Calculated properties

| Formula | Symmetry | Case | Method | Remark | Highest zone-center phonon [cm-1] | experiment |
|---|---|---|---|---|---|---|
| KLaO$_{2}$ | R$\bar{3}$m, no. 166 | - | DFT (PBEsol) | without LO-TO splitting | 413 | - |
| ordered Ga$_{0.5}$Al$_{0.5}$Sb | R$\bar{3}$m, no. 166 | - | DFT (PBEsol) | without LO-TO splitting | 214 | - |
| Al$_{3}$AsSb$_{2}$ | P3m1, no. 156 | +1.5% uniaxial strain along [0001] | DFT (PBEsol) | without LO-TO splitting | 348 | - |
| ordered Sn$_{0.5}$Ge$_{0.5}$Se$_{2}$ | I$\bar{4}$, no. 82 | - | PET-OMAD-S (machine-learned potential) | without LO-TO splitting | 274 | - |
| Ta$_{2}$NbRu$_{3}$ | P4/mmm, no. 123 | - | DFT (PBEsol) | without LO-TO splitting | 202 | - |
| hcp elemental magnesium | P6$_{3}$/mmc, no. 194 | +1.5% biaxial strain in the (0001) plane, other dimensions held | EAM (force field) | without LO-TO splitting | 244 | unstrained Mg (hcp, P63/mmc): highest zone-centre phonon 7.23 THz (290 K, Γ3+ mode, from force-constant fit to measured phonon data) |
| TaNb$_{2}$C$_{3}$ | P$\bar{3}$m1, no. 164 | - | DFT (r2SCAN) | without LO-TO splitting | 656 | - |
| TaVN2 | P-6m2 | - | DFT (r2SCAN) | without LO-TO splitting | 655 | - |
| B2 ScCu | Pm-3m | - | DFT (r2SCAN) | without LO-TO splitting | 193 | - |
| rock salt potassium hydride | - | - | DFT (PBEsol) | without LO-TO splitting | 470 | - |
| ScAuO$_{2}$ | P6$_{3}$/mmc, no. 194 | - | DFT (PBEsol) | without LO-TO splitting | 694 | - |
| magnesium metagermanate ilmenite | - | - | DFT (PBEsol) | without LO-TO splitting | 686 | highest zone-centre phonon 722 cm⁻¹ (powder, Raman and infrared spectroscopy) |
| defect chalcopyrite cadmium indium telluride | I$\bar{4}$, no. 82 | - | PET-OMAD-S (machine-learned potential) | without LO-TO splitting | 174 | CdIn2Te4 (I-42m): highest zone-centre phonon 169 cm⁻¹ (infrared reflectivity) |
| MoGeSi | P4/nmm, no. 129 | - | DFT (PBEsol) | without LO-TO splitting | 400 | - |
| sodium yttrium sulfide | R$\bar{3}$m, no. 166 | at 2 GPa | DFT (PBEsol) | without LO-TO splitting | 281 | NaYS2 (R-3m) at ambient pressure: highest zone-centre phonon 279 cm⁻¹ (powder, Raman) |
| alpha-Ta2C | P-3m1 | -3.6% biaxial strain in the (0001) plane, other dimensions held | DFT (r2SCAN) | without LO-TO splitting | 718 | - |